HSE06 gives rhombohedral In2Al5P4As3 (R3m, rhombohedral) an average volume per atom of 22.9 A^3/atom.
r2SCAN gives monoclinic LuScTi2O7 (C2, monoclinic) an average volume per atom of 13.6 A^3/atom.
r2SCAN predicts that tetragonal Nb2RuNi (P4/mmm, tetragonal) has an average volume per atom of 14.9 A^3/atom.
r2SCAN gives cubic Cd2Si (Fm-3m, cubic) an average volume per atom of 22.1 A^3/atom.
r2SCAN gives tetragonal copper aluminium ditelluride (P-4m2, tetragonal) an average volume per atom of 27.4 A^3/atom.
BLYP predicts that cubic ordered Al0.75In0.25As (P-43m, cubic) (pressurized to 3 GPa) has an average volume per atom of 24.8 A^3/atom.
LDA predicts that rhombohedral LaZnPO (R-3m, rhombohedral) has an average volume per atom of 17.5 A^3/atom.
r2SCAN+D3(BJ)-ATM predicts that cubic NbIr3 (Pm-3m, cubic) has an average volume per atom of 14.7 A^3/atom. As measured, it has a volume of 14.72 Å³/atom (diffraction).
LDA predicts that AgCuZn2 (I-4m2) has an average volume per atom of 13.4 A^3/atom.
PBEsol gives In2AlGaS4 (I-42m) an average volume per atom of 22.2 A^3/atom.
LAK predicts that cubic TiNb3CN3 (Pm-3m, cubic) (remark: doubtful: the pseudopotential, basis or grid may have caused an error) has an average volume per atom of 11.1 A^3/atom.
HSE06 predicts that rhombohedral La3FeBi (R3m, rhombohedral) ((0001)-plane biaxial strain: +2%) has an average volume per atom of 30.0 A^3/atom.